Simulation summary

Calculations on Ag$_{4}$Cl$_{3}$F in P4/mmm (-1% biaxial strain in the (110) plane) with PBE yield a computed VBM–CBM gap of 0.65 eV. Calculations on AgCo in P$\bar{6}$m2 (on the lattice of RhCo) with PBEsol yield a computed VBM–CBM gap of 0.00 eV. Calculations on CaO$_{6}$SrZr$_{2}$ in Cmmm with LDA yield a computed VBM–CBM gap of 3.15 eV. With PBEsol, we obtain for Ag$_{2}$InSn in P$\bar{6}$m2 (+1.5% uniaxial strain along [0001], other dimensions held) a computed VBM–CBM gap of 0.00 eV. With r2SCAN, we obtain for Al$_{3}$C$_{4}$Ti$_{3}$ in P3m1 (on the lattice of Hf3Ti3C4) a computed VBM–CBM gap of 0.00 eV. Calculations on Li$_{2}$NbO$_{6}$Ta in R$\bar{3}$ (-3.6% uniaxial strain along [0001]) with PBE yield a computed VBM–CBM gap of 2.87 eV. Calculations on GaNbO$_{6}$Pb$_{2}$ in P4/mmm with AM05 yield a computed VBM–CBM gap of 1.16 eV. Calculations on MgN$_{2}$Si in P3m1 (at 12 GPa) with GW (G₀W₀@PBE) yield a computed VBM–CBM gap of 3.63 eV. Measurements on MgN2Si (Pna21) at ambient pressure find a band gap of 5.6 eV (X-ray emission and absorption). With WC, we obtain for orthorhombic Cu$_{2}$GeSe$_{3}$ (+1% biaxial strain in the (001) plane, other dimensions held) a computed VBM–CBM gap of 0.00 eV. In experiments on unstrained Cu2GeSe3 (Imm2), the band gap is 0.78 eV. With r2SCAN+rVV10, we obtain for Y3Ga8 in Immm (on the lattice of Ca3Ga8) a computed VBM–CBM gap of 0.00 eV. Calculations on InAlO3 in R3m with r2SCAN+rVV10 yield a computed VBM–CBM gap of 2.89 eV. With GFN1-xTB (tight binding), we obtain for W2SSe3 in P3m1 a computed VBM–CBM gap of 1.40 eV. Calculations on InLiSn in P6$_{3}$/mmc with WC yield a computed VBM–CBM gap of 0.00 eV. With PW91+SOC, we obtain for rock-salt AgBr in Fm-3m a computed VBM–CBM gap of 0.56 eV. Experimentally, AgBr (Fm-3m) has a band gap of 2.5 eV (powder, UV-vis diffuse reflectance). With HSE06, we obtain for rock-salt PbTe a computed VBM–CBM gap of 1.20 eV. Experiment gives it a band gap of 0.29 eV (NaCl type, at L). Calculations on AlBiInP in R3m with LDA yield a computed VBM–CBM gap of 0.00 eV.